Computed values

We ran r2SCAN meta-GGA on HfMoZr4N6 (Pm) and found that its cell volume per atom is 11.7 Å³/atom. We ran SCAN+rVV10 on the (100) surface of Hf2Zn2Ga (Cmmm) (10.5 Å film) and found that its density of states within about 0.2 eV of the Fermi energy is 0.754 states/eV per atom. We ran r2SCAN meta-GGA on Si at the P position (Si_P) (site 1 of 2) in monoclinic Mg2Sn2P3As (C2) (substituted fraction x = 1/12) and found that its total spin moment per cell is 1 Bohr magnetons and its largest local spin magnetic moment μ_spin is 0.348 Bohr magnetons. When cubic Ba2TbSbO6 (Fm-3m) is calculated with MACE-MPA-0 (machine-learned potential), the cell volume per atom is 15.6 Å³/atom. As measured, Ba2TbSbO6 (Fm-3m) has a volume of 15.09 Å³/atom (diffraction). We ran DFT (PBEsol) on the (100) surface plane of monoclinic BaPt2GeBi (P2_1/m) (19.1 Å thick) and found that its density of states within about 0.2 eV of the Fermi energy is 0.498 states/eV per atom. We ran HSE06 hybrid DFT on orthorhombic HfZr3SiC2 (Cmcm) and found that its cell volume per atom is 15.9 Å³/atom. When the (10-10) surface of Ca2MgAg3 (P-3m1) (8.7 Å film) is calculated with HSE06 hybrid DFT (remark: doubtful: it includes the strain energy of another functional's geometry), the specific surface energy is 0.69 J/m². When monoclinic Na10LiCuAs4 (P2/m) is calculated with PET-MAD-S 1.6 (machine-learned potential), the enthalpy of formation is -0.51 eV per atom.